Calculated properties

Task: estimate the r²SCAN+rVV10 result for Ga<sub>2</sub>Cs<sub>2</sub>As<sub>2</sub>O<sub>7</sub> (Imm2).
Answer: calculated density 4.41 g cm⁻³, E<sub>compound</sub> − E<sub>competing</sub> phases -25 meV/atom and E<sub>coh</sub> per atom 4.47 eV atom⁻¹

When GaInS3 (P61) is measured, the band gap is 2.73 eV (imaging spectroscopic ellipsometry).
Q: What does HSE06 give for GaInS<sub>3</sub> (R3m)?
A: The calculated band-gap energy is 2.02 eV.

Q: What does HSE06+D3 give for Cd2SBr2 (I-4m2)?
A: The calculated band-gap energy is 3.05 eV.

Experimentally, NaAsS2 (P21/c) has a density of 2.86 g/cm³ (monoclinic, directly measured density).
Q: What does r2SCAN give for NaAsS<sub>2</sub> (P2<sub>1</sub>/c)?
A: The calculated density is 2.83 g cm⁻³, the E<sub>compound</sub> − E<sub>competing</sub> phases is 6 meV/atom and the E<sub>coh</sub> per atom is 3.17 eV atom⁻¹.

Task: estimate the r2SCAN result for tellurium(IV) oxide (TeO<sub>2</sub>) (P-42<sub>1</sub>m).
Answer: largest principal effective mass of holes 3.22 m0, minimum same-k energy spacing between the topmost valence band and the next near the valence band maximum 1.21 eV and minimum energy separation to the next conduction band for states near the CBM 0.00 eV

Q: What does r2SCAN give for Nb<sub>4</sub>LaNaO<sub>12</sub> (Pm)?
A: The volume per atom is 13.5 A^3/atom.

Q: What does r²SCAN+rVV10 give for ZrRb<sub>2</sub>OCl<sub>4</sub> (P4/mmm)?
A: The magnetization M is 0.00 μ_B/atom.

Q: What does r2SCAN give for Cr3AlSi5 (C2)?
A: The max. atomic moment is 0.43 μ_B, the magnetization is 0.11 T, the absolute DOS spin polarization at E<sub>F</sub> is 96 % and the energy advantage of parallel spin alignment over the best alternative arrangement is 4 meV per magnetic atom.

Q: What does HSE06 give for GaTl<sub>2</sub>RbF<sub>6</sub> (Fm-3m)?
A: The calculated lowest direct bandgap is 5.97 eV.

Q: What does HSE06 give for chalcopyrite lithium aluminum ditelluride?
A: The volume per atom is 30.0 A^3/atom.

Q: What does HSE06 give for GaTl<sub>3</sub>F<sub>6</sub> (Fm-3m)?
A: The calculated band-gap energy is 4.24 eV.

Task: estimate the r²SCAN+rVV10 result for Al<sub>2</sub>K<sub>2</sub>As<sub>2</sub>O<sub>7</sub> (R-3m).
Answer: calculated density 3.07 g cm⁻³, E<sub>compound</sub> − E<sub>competing</sub> phases 28 meV/atom and E<sub>coh</sub> per atom 5.06 eV atom⁻¹